First-principles data

[HSE06@PBE] magnesium monoxide (MgO) (P4_2/mnm, No. 136): calculated smallest direct gap = 5.234 eV [experiment: MgO (rock salt, Fm-3m): band gap = 7.7 eV]
[PBEsol] InGa2ScN4 (P-42m, No. 111), +2% uniaxial deformation along [100], cell otherwise fixed: calculated smallest direct gap = 1.713 eV
[GW (G0W0 from PBE)] ordered InP0.5As0.5 (P-4m2, No. 115), 2 GPa: calculated smallest direct gap = 0.791 eV
[PBE0] Zn2SeTe (P-4m2), -0.5% biaxial strain in the (100) plane: calculated smallest direct gap = 2.636 eV [experiment: unstrained ZnSe0.5Te0.5 (alloy, F-43m): band gap = 2.3 eV]
[GW (G0W0 from PBEsol)] CdI2-type hafnium(IV) selenide, biaxially strained by +3% in the (0001) plane: calculated smallest direct gap = 1.939 eV [experiment: unstrained HfSe2 (1T, P-3m1): smallest direct gap = 2.02 eV (reflectivity)]
[PBE0] zirconium orthogermanate (ZrGeO4) (I-4m2, No. 119): calculated smallest direct gap = 5.934 eV
[HSE06@PBE] SiGeP2O (P2_1, No. 4), biaxially strained by +1% in the (010) plane: calculated smallest direct gap = 2.295 eV
[GW (G0W0 from PBE)] ZrSnS3Se (P3m1, No. 156), 6 GPa: calculated smallest direct gap = 1.791 eV
[HSE06@PBE] Ga2PAs (Pmc21), +3.6% uniaxial strain along [010]: calculated smallest direct gap = 1.221 eV [experiment: GaP0.5As0.5 (alloy, F-43m): smallest direct gap = 2.04 eV (polycrystal, 1e+17 carriers per cm³, 300 K, electroreflectance)]
[r²SCAN] wurtzite zinc telluride: calculated smallest direct gap = 1.883 eV [experiment: ZnTe (P63mc): band gap = 2.3 eV (nanostructure, micro-photoluminescence of single nanowires at room temperature)]
[BLYP] ordered CdS0.5Se0.5 (P-4m2, No. 115): calculated smallest direct gap = 0.761 eV
[LDA] ordered In0.5Ga0.5Se, atomically thin sheet, uniaxial ε = +1% along the shortest lattice translation: calculated smallest direct gap = 1.492 eV
[PBEsol] TiSiN2O (Cc, No. 9), +1% uniaxial deformation along [001], cell otherwise fixed: calculated smallest direct gap = 2.474 eV
[HSE06@PBE] Ba3SrNb2O9 (P-3m1): calculated smallest direct gap = 4.973 eV
[HSE06] K2Au2I3Cl3 (Fmm2, No. 42): calculated smallest direct gap = 0.891 eV
[GLLB-SC] KLiTa2O6 (R3, No. 146): calculated smallest direct gap = 4.966 eV